DFT results

We ran PET-MAD-S 1.6 (machine-learned potential) on rock-salt SnTe in Fm-3m and found that its Hill-averaged shear modulus G<sub>H</sub> is 20.09 GPa, its Hill Young's modulus E<sub>H</sub> is 51.22 GPa, its elastic stiffness coefficient c<sub>11</sub> is 100.3 GPa, its elastic stiffness coefficient c<sub>12</sub> is 6.71 GPa and its elastic stiffness coefficient c<sub>44</sub> is 10.46 GPa. Measurements on it find a shear modulus of 20.8 GPa (isotropic average of measured elastic constants), a Young's modulus of 51.2 GPa (ultrasonic pulse echo), a C11 of 112.5 GPa (298 K), a C12 of 2.1 GPa (298 K) and a C44 of 11.72 GPa (298 K).
We ran LDA (VWN) on a Sn atom occupying an Al lattice site (Sn<sub>Al</sub>) (site 3 of 7) in monoclinic Ta-Nb-Al compound TaNbAl<sub>6</sub> in C2/m (8.33% Sn) and found that its near-Fermi-level density of states (DOS, window half-width ≈ 0.4 eV) is 0.251 states/eV per atom.
We ran DFT (PBE) on a 2D slab of indium aluminum selenide In<sub>2</sub>AlSe<sub>3</sub> and found that its electron affinity (EA) is 3.93 eV.
When monoclinic platinum nickel iridium silicide Pt<sub>6</sub>NiIrSi<sub>8</sub> in Cm is calculated with DFT (r2SCAN), the E<sub>form</sub> is -0.69 eV/atom.
We ran DFT (r2SCAN) on Te substituting for Br (site 2 of 2) in Li3Cl2Br in P3m1 (1 in 8) and found that its total spin magnetic moment of the cell is 1 μB and its largest on-site spin moment is 0.356 μB.
We ran PBE+D3(BJ) on Ag6LiInS4 in I222 and found that its electron band mass is 1.23 m0.
When the neutral Cu interstitial (Cu<sub>i</sub>) in rock salt CaTe (32-atom cell, Te-rich) is calculated with r2SCAN+D3(BJ)-ATM, the E<sub>form</sub> is 1.96 eV.
We ran HSE06@PBE on monoclinic tungsten molybdenum sulfide WMoS<sub>4</sub> in C2/m and found that its theoretical band gap E<sub>g</sub> is 1.31 eV. As measured, WMoS4 (alloy, P63/mmc) has a band gap of 1.4 eV (photoluminescence at ambient conditions).
When the (001) surface plane of monoclinic Hf<sub>2</sub>N<sub>2</sub>O in C2/c (9.6 Å film) is calculated with DFT (LDA) (remark: doubtful: it includes the strain energy of another functional's geometry), the surface energy γ is 2.48 J/m².
When the (110) surface of LaAlGe in I41md (6.0 Å film) is calculated with DFT (LDA), the nearest-neighbor distance averaged over all atoms is 2.640 Å, the z<sub>max</sub> − z<sub>min</sub> of the slab's atomic positions is 4.341 Å and the min. internuclear distance is 2.426 Å.
We ran SevenNet-l3i5 (machine-learned potential) on a neutral vacant S site (Va<sub>S</sub>) (next to 3 Cd and 1 In) in a sheet of cadmium indium aluminum sulfide CdInAlS<sub>4</sub> (28-atom cell, from the pure elements) and found that its E<sub>form</sub> is 0.94 eV.
When the (100) surface plane of tetragonal Y-Al compound Y<sub>3</sub>Al<sub>2</sub> in P4<sub>2</sub>/mnm (8.2 Å film) is calculated with SevenNet-0 (machine-learned potential), the surface energy γ is 0.89 J/m².
When a (11-20)-oriented film of aluminum boride AlB<sub>2</sub> (about 8 Å thick, with Mn for the outermost Al) is calculated with DFT (LDA), the net spin moment is 0.28 μ_B/atom.
We ran DFT (PBEsol) on the (10-10) surface plane of aluminum nitride AlN (10.8 Å film) and found that its VBM depth below vacuum is 5.73 eV. As measured, AlN (P63mc) has an ionisation energy of 9.5 eV (air-exposed epitaxial film, unchanged after sputter and anneal, synchrotron ARUPS).
When tetragonal Sr<sub>4</sub>Hf<sub>2</sub>ZrTiO<sub>12</sub> in P4/m is calculated with DFT (PBEsol), the E<sub>form</sub> is -3.42 eV/atom.
We ran PET-OMAD-S (machine-learned potential) on trigonal indium gallium scandium nitride InGa<sub>2</sub>ScN<sub>4</sub> in P3m1 and found that its average volume per atom is 13.1 Å³ per atom.
We ran PBE0@PBE on the (010) surface plane of orthorhombic gallium aluminum arsenide Ga<sub>2</sub>AlAs<sub>3</sub> in Imm2 (18.3 Å film) and found that its theoretical smallest valence-to-conduction band gap at the same k-point is 2.366 eV.
We ran r2SCAN+SOC on the (110) surface plane of orthorhombic IrPtGeSi in Pmc2<sub>1</sub> (9.3 Å film) and found that its electron work function is 4.75 eV.
When a (110)-oriented film of sodium chloride NaCl (about 8 Å thick) is calculated with PBE+rVV10L, the theoretical band gap E<sub>g</sub> is 4.22 eV.
We ran DFT (r2SCAN) on the (010) surface plane of monoclinic Pd<sub>2</sub>GeSi in P2<sub>1</sub>/m (5.2 Å film) (remark: doubtful: it includes the strain energy of another functional's geometry) and found that its surface energy γ is 1.27 J/m².
We ran DFT (LDA) on a 2D slab of orthorhombic molybdenum rhenium sulfide MoReS<sub>4</sub> in Pmma (1 layer) and found that its electron work function is 4.76 eV.
We ran DFT (PBE) on a vanadium atom occupying a Hf lattice site (8-fold site) in hexagonal Hf<sub>5</sub>Si<sub>3</sub>N in P6<sub>3</sub>/mcm (1 in 20) and found that its unit-cell parameter a is 7.798 Å, its length of lattice vector c is 5.501 Å, its mean dopant–neighbour distance over the 8 closest atoms is 2.653 Å and its atomic volume change ΔΩ/Ω<sub>0</sub> is -1.503 %.
When a P atom occupying a C lattice site (P<sub>C</sub>) (site 1 of 3) in rhombohedral tantalum vanadium carbide Ta<sub>4</sub>VC<sub>5</sub> in R-3m (20% P) is calculated with rSCAN, the near-Fermi-level density of states (DOS, window half-width ≈ 0.4 eV) is 0.520 states/eV per atom.
When Al4Se3S in P3m1 is calculated with HSEsol, the theoretical largest eigenvalue gap in the neighborhood of the Fermi level is 1.841 eV and the theoretical energy separation between the highest filled and lowest empty states is 1.841 eV.